Calculated properties

In experiments on RuGe0.5Si0.5 (alloy, P213), the band gap is 0.2 eV (electrical transport). When ordered RuGe$_{0.5}$Si$_{0.5}$ (space group P2$_{1}$, no. 4) is calculated with rSCAN, the theoretical min. direct gap is 0.363 eV.

Experimentally, SiO2 (amorphous) has an electron affinity of 0.9 eV (300 K, approximate). When the (0001) surface plane of α-quartz silica (space group P3$_{2}$21, no. 154) (slab thickness = 9.2 Å) is calculated with PBE, the conduction band minimum below the vacuum level is 4.73 eV.

When a neutral oxygen monovacancy (V$_\text{O}$) (next to 1 Hf and 2 Zr) in ordered Hf$_{0.5}$Zr$_{0.5}$O$_{2}$ (space group Cmmm, no. 65) (24-atom host supercell, chemical potentials taken from the elemental phases) is calculated with RPBE (remark: doubtful: it includes the strain energy of another functional's geometry), the defect formation energy is 6.46 eV.

When the (110) surface of RePtS2Te2 (space group Imm2) (5.1 Å film) is calculated with PBE, the work function is 4.85 eV.

We ran PET-OMat-S (machine-learned potential) on SnSb$_{2}$S$_{2}$Te$_{2}$ (space group R$\bar{3}$m, no. 166) and found that its G$_{VRH}$ is 16.07 GPa, its E$_{VRH}$ is 43.57 GPa, its elastic modulus C$_{11}$ is 71.06 GPa, its elastic modulus C$_{12}$ is 40.51 GPa, its elastic modulus C$_{13}$ is 38.61 GPa and its elastic modulus C$_{33}$ is 73.83 GPa.

When the (11$\bar{2}$0) surface plane of Al$_{2}$NP (space group R3m, no. 160) (slab thickness = 5.2 Å) is calculated with PBEsol (remark: doubtful: it includes the strain energy of another functional's geometry), the γ$_{surf}$ is 0.89 J m⁻².

When Se substituting for As (site 2 of 7) in In6Ga2PAs7 (space group Pm) (1 in 14) is calculated with r²SCAN (remark: doubtful), the substitution energy E$_{sub}$ is 0.10 eV.

When a neutral germanium antisite on the silicon site (Ge$_\text{Si}$) in ordered Sn$_{0.25}$Ge$_{0.625}$Si$_{0.125}$ (space group P3m1, no. 156) (32-atom host supercell, chemical potentials taken from the elemental phases) is calculated with PBE (remark: doubtful: it includes the strain energy of another functional's geometry), the defect formation energy is -0.09 eV.

When the (0001) surface plane of hafnium carbide (HfC) (space group P6$_{3}$/mmc, no. 194) (slab thickness = 7.0 Å) is calculated with r²SCAN, the ionisation energy is 4.13 eV.

When the (11$\bar{2}$0) surface plane of CuPt-ordered GaAs$_{0.5}$Sb$_{0.5}$ (space group R3m, no. 160) (slab thickness = 4.2 Å) is calculated with PBE, the average nearest-neighbour interatomic distance is 2.502 Å, the slab thickness between the outermost nuclei is 2.925 Å and the shortest interatomic distance is 2.448 Å.

When Ag4WO4 (space group I4/mmm) is calculated with revTPSS, the theoretical min. direct gap is 1.063 eV.

When the (0 0 1) surface plane of γ-lithium aluminate (slab thickness = 6.3 Å) is calculated with HSE06, the theoretical energy gap is 5.47 eV.

We ran PBEsol on AlInO$_{3}$ (space group R32, no. 155) and found that its elastic modulus C$_{44}$ is 82.99 GPa, its ν$_{H}$ is 0.305, its polycrystalline P-wave velocity is 7.346 km s⁻¹, its isotropic aggregate V$_{S}$ is 3.891 km s⁻¹ and its Debye temperature from elastic constants is 589.6 K.

We ran LDA on Zr$_{3}$Hf$_{3}$C$_{2}$N$_{2}$ (space group P1, no. 1) and found that its average DOS within approximately ±0.4 eV of the Fermi level is 0.507 states/eV per atom.

When the (010) surface of FeCoNi (space group Imm2) (7.0 Å film) is calculated with LDA, the average nearest-neighbour interatomic distance is 2.394 Å, the slab thickness between the outermost nuclei is 5.163 Å and the shortest interatomic distance is 2.384 Å.

We ran LDA on an atomically thin sheet of InSbTe$_{3}$ (space group R3m, no. 160) (1 ML) and found that its theoretical energy gap is 0.28 eV.

When the (0 0 1) surface plane of silicon-I (8.2 Å slab, dangling bonds saturated with H) is calculated with WC (remark: doubtful: it includes the strain energy of another functional's geometry), the surface energy referenced to the bulk and molecular H$_{2}$ is 0.477 J m⁻².

When the (1 0 0) surface plane of BiLiSeTe (space group Pmn2$_{1}$, no. 31) (slab thickness = 6.7 Å) is calculated with HSE06@PBE, the theoretical min. direct gap is 1.153 eV.

When the (10-10) surface of wurtzite CdS (space group P63mc) (14.3 Å film) is calculated with Stillinger-Weber (force field), the γ$_{surf}$ is 0.80 J m⁻².

When CuPt-ordered Ga$_{0.5}$Al$_{0.5}$As is calculated with PET-OMat-S+D3(BJ) (machine-learned potential), the cell volume per atom is 22.9 A^3/atom.

We ran r²SCAN on the (11$\bar{2}$0) surface plane of CuAgI$_{2}$ (space group P3m1, no. 156) (slab thickness = 10.8 Å) and found that its γ$_{surf}$ is 0.07 J m⁻².

When ordered Hf$_{0.75}$Zr$_{0.25}$O$_{2}$ (space group I$\bar{4}$2m, no. 121) is calculated with optB88-vdW, the theoretical energy gap is 4.58 eV.

We ran PBEsol on NiPd$_{2}$IrGe$_{2}$ (space group P4/nmm, no. 129) and found that its enthalpy of formation is -0.35 eV/atom.

When Sb2Se3 (Pnma) is measured, the electron affinity is 4.15 eV. We ran r²SCAN+rVV10 on an atomically thin sheet of rhombohedral antimony selenide (3L) and found that its conduction band minimum below the vacuum level is 4.93 eV.